Calculations on zinc-blende cadmium monosulfide [F-43m] (-1% axial strain in the [001] direction) with PBEsol (remark: without LO-TO splitting) yield an ω$_{max}$(Γ) of 234 cm^-1. In experiments on CdS (F-43m), the highest zone-centre phonon is 246 cm⁻¹ (film, 4.1 nm, 100 K, in situ resonant Raman).
Calculations on intermetallic Ru$_2$Ga$_3$ [I4/mmm] with MACE-MPA-0 (machine-learned potential) (remark: without LO-TO splitting) yield an ω$_{max}$(Γ) of 212 cm^-1.
With r²SCAN, we obtain for Ga7N2P4As [R3m] (remark: without LO-TO splitting) an ω$_{max}$(Γ) of 611 cm^-1.
Calculations on Rb$_2$VI$_3$F [Immm] with r²SCAN (remark: without LO-TO splitting) yield an ω$_{max}$(Γ) of 292 cm^-1.
With PBEsol, we obtain for francium potassium bromide (FrKBr$_2$) [R-3m] (remark: without LO-TO splitting) an ω$_{max}$(Γ) of 112 cm^-1.
With HSE06, we obtain for intermetallic MgY$_2$Rh$_2$ [Immm] (3 GPa) (remark: without LO-TO splitting) an ω$_{max}$(Γ) of 337 cm^-1.
With HSE06, we obtain for hcp Ni [P63/mmc] (remark: doubtful: the cell isn't fully relaxed; without LO-TO splitting) an ω$_{max}$(Γ) of 298 cm^-1.
Calculations on B8 baria (relaxed from P63/mmc) with r²SCAN (remark: without LO-TO splitting) yield an ω$_{max}$(Γ) of 432 cm^-1. In experiments on BaO (Fm-3m), the highest zone-centre phonon is 146 cm⁻¹ (infrared TO mode).
With r2SCAN+rVV10, we obtain for tin tungsten molybdenum selenide (Sn$_2$WMoSe$_8$) [P3m1] (remark: without LO-TO splitting) an ω$_{max}$(Γ) of 324 cm^-1.
With MACE-MPA-0+D3(BJ) (machine-learned potential), we obtain for ScSeF [C2/m] (+2.25% (001) biaxial strain) (remark: without LO-TO splitting) an ω$_{max}$(Γ) of 337 cm^-1.
With r2SCAN+D3(BJ), we obtain for Cs$_2$NbOCl$_5$ [I4mm] (remark: without LO-TO splitting) an ω$_{max}$(Γ) of 928 cm^-1.
With r²SCAN, we obtain for titanium manganese rhodium germanide (TiMnRhGe) [F-43m] (-1.6% (001) biaxial strain) (remark: without LO-TO splitting) an ω$_{max}$(Γ) of 284 cm^-1.
Calculations on K2TeBr3Cl3 [Cm] (on the lattice of Rb2TeBr3Cl3) with r²SCAN (remark: without LO-TO splitting) yield an ω$_{max}$(Γ) of 258 cm^-1.
With MACE-MPA-0 (machine-learned potential), we obtain for Rb$_3$GaP$_2$O$_8$ [C2/m] (remark: without LO-TO splitting) an ω$_{max}$(Γ) of 1045 cm^-1.
Calculations on intermetallic Ti$_5$WGa$_2$ [I4/mmm] with HSE06 (remark: without LO-TO splitting) yield an ω$_{max}$(Γ) of 285 cm^-1.
With HISS, we obtain for magnesium indium selenide (MgIn$_2$Se$_4$) [I-42m] (+1.6% (110) biaxial strain) (remark: without LO-TO splitting) an ω$_{max}$(Γ) of 276 cm^-1.